Simulation summary

PBE+D3(BJ) gives Sn₂PtSe₆ (P-3m1, trigonal) (at 1.5 GPa) a volume of 22.6 Å³/atom.

SevenNet-l3i5 (machine-learned potential) gives TaAs (F-43m) a volume of 24.6 Å³/atom.

PET-OMat-S+D3(BJ) (machine-learned potential) predicts that cinnabar-type HgSe (P3221) (remark: without LO-TO splitting) has a top optical phonon of 209 cm-1. In the lab, HgSe (F-43m) shows a highest zone-centre phonon of 132 cm⁻¹ (far-infrared reflectivity).

revPBE predicts that CdHgSe2 (P-4m2) (+0.5% biaxial strain in the (001) plane) has an energy relative to the unstrained cell of 0.157 meV/atom and a mean in-plane stress, positive in tension of 0.167 GPa.